First-principles data

Calculations on PbZn3Se2Te2 (Amm2) with AK13 yield a hole effective mass (harmonic mean over directions) of 0.784 m0. Calculations on Al2InN3 (P3m1) (+1% uniaxial strain along [0001]) with WC yield a computed band gap Eg of 1.00 eV. With vdW-DF-cx, we obtain for rhombohedral zinc indium sulfide (R3m) a V/N of 22.8 A^3/atom. In experiments on it, the volume is 22.65 Å³/atom (diffraction). Calculations on In2NAs (Pmc2_1) with r2SCAN+SOC yield a computed band gap Eg of 0.00 eV. With DFT-PBEsol, we obtain for HfTeH2 (R3m) (remark: doubtful) a direction-averaged optical dielectric constant of 23.36 and an orientationally averaged refractive index in the long-wavelength limit of 4.834. With MACE-MPA-0 (machine-learned potential), we obtain for L10 iron platinum (at 3 GPa) a V/N of 13.9 A^3/atom. Experimentally, FePt (P4/mmm) at ambient pressure has a volume of 13.70 Å³/atom (diffraction). With GFN1-xTB (tight binding), we obtain for SnGe5 (P3m1) (at 4.5 GPa) a V/N of 24.1 A^3/atom. With SevenNet-0 (machine-learned potential), we obtain for InAlAsSb (Pmm2) (at 2 GPa) a V/N of 28.6 A^3/atom. With DFT-r2SCAN, we obtain for TiGeO4 (I-4m2) (-2% biaxial strain in the (001) plane) an a of 3.634 angstrom, a c of 9.859 angstrom, a crystal density of 4.706 g/cc, a mean nearest-neighbor separation of 1.883 angstrom, a minimum distance from Ti to its nearest neighbors of 1.899 angstrom and a d_max from Ti to its first coordination shell of 2.037 angstrom. Calculations on MgIn2O4 (R3m) with DD-RSH-CAM yield a computed band gap Eg of 4.26 eV. Calculations on Ba3As2Sb (P-62m) with PET-OMAD-S+D3(BJ) (machine-learned potential) yield a GH of 15.25 GPa, a Hill Young's modulus EH of 40.07 GPa, a c11 of 55.20 GPa, a c12 of 31.81 GPa, a c13 of 25.53 GPa and a c33 of 48.69 GPa. With DFT (LDA), we obtain for CuIrRuTa (Pmmm) (remark: doubtful: it includes the strain energy of another functional's geometry) a ΔHf of -0.27 eV per atom. With DFT-HSE06, we obtain for Mn2EuP2 (P-3m1) an electronic density of states near the Fermi level (within about 0.2 eV) of 0.072 states/eV per atom, a spin polarisation near the Fermi level of -22.96 % and a largest on-site spin moment of 7.037 μB. With DFT-PBEsol, we obtain for AuAgNa2F4 (Pm) a computed band gap Eg of 0.00 eV. With MACE-MPA-0 (machine-learned potential), we obtain for Zr4N3O (Cmmm) a frequency of the lowest Γ-point optical mode (negative values denote imaginary frequencies) of 84.50 cm-1. With DFT-r2SCAN, we obtain for hexagonal InGaO3 (P63/mmc) (-1.5% uniaxial strain along [11-20]) (remark: without LO-TO splitting) a highest optical phonon frequency at Γ of 673 cm-1. With optB88-vdW, we obtain for InKO2 (R-3m) (on the lattice of KLuO2) a frequency of the lowest Γ-point optical mode (negative values denote imaginary frequencies) of 109.0 cm-1. Calculations on trigonal GST-147 (+2.4% uniaxial strain along [1-100], other dimensions held) with rVV10 (remark: without LO-TO splitting) yield a highest optical phonon frequency at Γ of 154 cm-1. Calculations on ScIn3GaN5 (R3m) (-1.5% biaxial strain in the (0001) plane) with PET-MAD-S 1.6+D3(BJ) (machine-learned potential) yield a V/N of 14.1 A^3/atom. Calculations on CuAgYMg (F-43m) with RPA@r2SCAN yield a ΔHf of -0.23 eV per atom. With DFT-r2SCAN, we obtain for Ga5InP3As3 (P3m1) an a of 3.964 angstrom, a c of 19.72 angstrom, a crystal density of 4.833 g/cc and a mean nearest-neighbor separation of 2.419 angstrom. With DFT-HSE06, we obtain for Cu2MgSiOTe3 (Cm) a ΔHf of -0.66 eV per atom. Calculations on NaSnCl3 (sodium tin trichloride) (Cmc2_1) with DFT-HSE06 yield a computed direct band gap of 3.603 eV. With vdW-DF-C09, we obtain for AlLu (Pm-3m) a ΔHf of -0.41 eV per atom.